Simulation summary

Task: estimate the TM result for the V-Mo compound V$_3$Mo$_2$ in R$\bar{3}$m (ε = -2.25% along [0001], all other strain components zero).
Answer: D(E) averaged from about 0.2 eV below to about 0.2 eV above E$_F$ 0.973 states/eV per atom, strain energy 6.946 meV/atom and uniaxial stress (+ tensile, − compressive) -6.704 GPa

Q: What does PBEsol give for the La-Y-Cd compound LaYCd$_2$ in Fm$\bar{3}$m?
A: The E$_{form}$ is -0.32 eV per atom.

Q: What does r2SCAN give for Rb$_2$K$_2$Au$_4$Se$_3$S in Imm2?
A: The ρ$_{calc}$ is 5.836 g/cc, the average nearest-neighbor distance ⟨d$_{NN}$⟩ is 2.721 angstrom, the lattice constant a is 6.647 angstrom, the lattice constant b is 13.57 angstrom, the unit-cell edge length c is 8.242 angstrom and the average bond length from Se to its 2 closest atoms is 2.436 angstrom.

Task: estimate the r2SCAN result for Au5SiP in P4/mmm.
Answer: ρ$_{calc}$ 13.94 g/cc, average nearest-neighbor distance ⟨d$_{NN}$⟩ 2.686 angstrom, lattice constant a 4.268 angstrom, unit-cell edge length c 6.827 angstrom and mean first-shell distance ⟨R⟩ for the Au site 2.892 angstrom

Task: estimate the PBEsol result for stannite Cu$_2$MnSnS$_4$ in I$\bar{4}$2m (+1% isotropic strain within the (110) plane).
Answer: D(E) averaged from about 0.2 eV below to about 0.2 eV above E$_F$ 0.158 states/eV per atom, electron spin polarization in an energy window around E$_F$ 26.49 %, highest spin magnetic moment among all atomic sites 3.949 μB, strain energy 1.482 meV/atom and average in-plane stress (tensile positive) 1.212 GPa
Experimentally, Cu2MnSnS4 (I-42m) has an ordered moment of 4.28 μB (for Mn, at 2 K, by neutron diffraction, on a single crystal).

Task: estimate the PBEsol result for the Au-Sn compound AuSn$_2$ in I4/mcm.
Answer: min. optical phonon freq. at Γ (imag. as negative) 14.79 1/cm

Q: What does rVV10 give for CdPdAu6 in I4/mmm?
A: The volume per atom is 18.5 Å³/atom.

Task: estimate the PBEsol result for MgZnSc$_4$O$_8$ (magnesium zinc scandium oxide) in R3m (remark: without LO-TO splitting).
Answer: maximum zone-center phonon frequency (no LO-TO splitting) 670 1/cm